SbSeBr in P3m1
functional: r2SCAN+D3(BJ)
volume: 30 Å³/atom

Nb2TaSi2 in P4/mbm
functional: AM05
volume: 16 Å³/atom

BiAuSrBa in F-43m
functional: DFT (r2SCAN)
volume: 34 Å³/atom

Zr2Hf2CN3 in Pmmm
functional: OFR2
volume: 12 Å³/atom

LaS2 in Immm
functional: PET-OMat-S (machine-learned potential)
volume: 27 Å³/atom
experimental value: LaS2 (Pnma): volume 22.93 Å³/atom (diffraction)

Pd2AuZn3 in P4/mmm, +1% biaxial strain in the (001) plane
functional: hybrid DFT (HSE06)
volume: 15 Å³/atom

NaYSTe in R3m
functional: optPBE-vdW
volume: 28 Å³/atom

Cd4RbP2As in R-3m
functional: PBEsol+D3(BJ)
volume: 24 Å³/atom